First-principles data

compound  space group  system  method  K_0 [GPa]  expt.
monoclinic SrV₂O₆ (strontium vanadium oxide)  C2/c, No. 15  -  r2SCAN  29  -
monoclinic SrCaBeZnSi₂  P2₁/m, No. 11  treated as non-magnetic  r2SCAN  60  -
tetragonal LaOsPtP₂ (lanthanum osmium platinum phosphide)  P4/nmm, No. 129  -  r2SCAN  165  -
trigonal CaEuSi₄ (calcium europium silicide)  P3̄m1, No. 164  -  r2SCAN  63  -
Ta3Ni4Rh2Ga3  I4/mmm  -  r2SCAN  222  -
rhombohedral W₄Be₂C₅ (tungsten beryllium carbide)  R3̄m, No. 166  -  r2SCAN  354  -
orthorhombic Sr₂Al₂O₅ (strontium aluminum oxide)  Ima2, No. 46  -  r2SCAN  140  -
hexagonal TcOs intermetallic  P6̄m2, No. 187  -  r2SCAN  379  -
orthorhombic ZrOsSi (zirconium osmium silicide)  Ima2, No. 46  -  r2SCAN  226  -
ZrNi2Al5  I4/mmm  -  r2SCAN  131  -
CuCl  Pa-3  -  r2SCAN+rVV10  71  CuCl (F-43m): bulk modulus 38.1 GPa (powder, high-pressure neutron diffraction)
AlB2-type TaB₂  -  -  r2SCAN  317  bulk modulus 336.3 GPa (AlB2-type hexagonal, powder, equation of state from high-pressure X-ray diffraction)
double perovskite Ba2YSbO6  Fm-3m  -  r2SCAN  144  -
orthorhombic Sc₃ReC₄ (scandium rhenium carbide)  Immm, No. 71  -  PBE  192  -
rhombohedral Mo₂CdAs₂ (molybdenum cadmium arsenide)  R3̄, No. 148  -  r2SCAN+rVV10  78  -
trigonal PdAu₂Ga₆ intermetallic  P3̄m1, No. 164  -  r2SCAN  89  -
MoIr6Sn  P-6m2  -  PBE  294  -
orthorhombic RuAsP  Pmn2₁, No. 31  -  r2SCAN  180  -
cubic Tl₂HfCl₆ (thallium hafnium chloride)  Fm3̄m, No. 225  -  r2SCAN+rVV10  23  -
orthorhombic LuCrB₄ (lutetium chromium boride)  Cmmm, No. 65  -  r2SCAN  211  -
rhombohedral AuVS₂ (gold vanadium sulfide)  R3m, No. 160  -  r2SCAN  76  -
hexagonal Ba₂Cd₂I (barium cadmium iodide)  P6̄m2, No. 187  -  r2SCAN  23  -
hexagonal LuC₈ (lutetium carbide)  P6/mmm, No. 191  -  r2SCAN  201  -
triclinic AlMoO₄ (aluminum molybdenum oxide)  P1̄, No. 2  -  r2SCAN  234  -
orthorhombic CsPbBr₃  -  -  r2SCAN+rVV10  19  bulk modulus 17.5 GPa (orthorhombic perovskite, 300 K, high-pressure synchrotron powder XRD)
cubic Yb₂CdPb intermetallic  Fm3̄m, No. 225  -  r2SCAN  44  -
orthorhombic Zr₂TiFe₃Si₃ (zirconium titanium iron silicide)  Ima2, No. 46  -  r2SCAN  146  -
tetragonal Be₄AlS₅ (beryllium aluminum sulfide)  I4̄, No. 82  -  r2SCAN  97  -
orthorhombic LiYbSb (lithium ytterbium antimonide)  Pnma, No. 62  -  r2SCAN  40  -
WMnP  Pnma  -  r2SCAN  222  -
UNi  Fd-3m  -  r2SCAN  180  -
tetragonal Mg₃Hf₃Os₂In₂ intermetallic  P4/mmm, No. 123  -  r2SCAN  83  -